{"compound": "RbFe2Se3", "space_group": "Cmcm", "method": "DFT-r2SCAN", "formation energy per atom [eV/atom]": -0.81}
{"compound": "PtB (platinum monoboride)", "space_group": "R-3m", "method": "DFT-r2SCAN", "cell volume per atom [A^3/atom]": 11.6, "experimental value": "PtB (P63/mmc): volume = 9.91 Å³/atom (diffraction)"}
{"compound": "SrAg8Al4", "space_group": "I4/mmm", "method": "DFT-r2SCAN", "shear modulus [GPa]": 31, "Young's modulus E [GPa]": 84}
{"compound": "ordered Rb0.25Na0.75Li3GeO4", "space_group": "I4/m", "method": "DFT-r2SCAN", "magnetic moment [Bohr magnetons per atom]": 0.00}
{"compound": "Hf2NbIn (001) surface", "space_group": "P4/mmm", "method": "DFT-r2SCAN", "remark": "on the Hf side of (001), next to Hf", "dissociation barrier of adsorbed H2O (r2SCAN) [eV]": 0.14}
{"compound": "In2Te5O13", "space_group": "P-1", "method": "the study of doping limits (r2SCAN+rVV10, against HSE06's band edges)", "n-type Fermi-level limit below E_C [eV]": 1.47, "p-type doping limit relative to the valence band maximum [eV]": 1.46}
{"compound": "CuIn3P2Te2", "space_group": "Cmm2", "method": "DFT-r2SCAN", "shear modulus [GPa]": 26, "Young's modulus E [GPa]": 67}
{"compound": "NdOCl (neodymium oxide chloride)", "space_group": "P4/nmm", "method": "r2SCAN+rVV10", "density [g/cm³]": 5.91}
{"compound": "spinel Cu2GeO4", "space_group": "I41/amd", "method": "r2SCAN+rVV10", "largest local moment [μ_B]": 0.67, "saturation magnetization [T]": 0.00, "magnetic energy difference ΔE = E_other − E_FM (lowest-energy other order) [meV per magnetic atom]": -21, "experimental value": "ordered moment = 0.89 μB (for Cu, roughly, at 2 K, by neutron diffraction, on a powder)"}
{"compound": "TiNb7Si8O32", "space_group": "I-42m", "method": "DFT-r2SCAN", "bulk modulus B [GPa]": 220}
{"compound": "Co2FeSi", "space_group": "Fm-3m", "method": "DFT-r2SCAN", "magnetic moment [Bohr magnetons per atom]": 1.50, "experimental value": "saturation moment per atom = 1.48 μB (full Heusler)"}
{"compound": "KAlTe2", "space_group": "I4/mcm", "method": "HSE06+D3", "computed band gap [eV]": 2.42}